Within evGW0@PBEsol, YNaSSe (space group Cmm2) (lattice fixed to that of YAgSSe) is found to have a computed energy gap of 3.38 eV. Within HSE, Zn2Al (space group P-3m1) is found to have a computed energy gap of 0.00 eV. Within HSE06+D3(BJ), PtS2Cl6 (space group P-1) (external pressure of 8 GPa) is found to have a computed energy gap of 2.89 eV. Within HSE03+SOC, Ta4CoSi (space group I422) (uniaxial [110] strain of +0.8%) is found to have a computed energy gap of 0.00 eV. Within HSE, Fr2K2OCl2 (space group I4/mmm) is found to have a computed energy gap of 2.22 eV. When unstrained CuGaO2 (R-3m) is measured, the band gap is 2.55 eV (powder, optical absorption). delafossite CuGaO2 (space group R-3m) (+0.5% biaxial strain in the (10-10) plane) was studied in LDA, where its computed energy gap equals 1.07 eV. LiAlSnPbO6 (space group R3) was studied in HSE, where its computed energy gap equals 2.66 eV. In experiments on Y2O3 (Ia-3), the band gap is 5.8 eV. Within GW (G0W0@r²SCAN), hexagonal Y2O3 (space group P-3m1) is found to have a computed energy gap of 6.03 eV.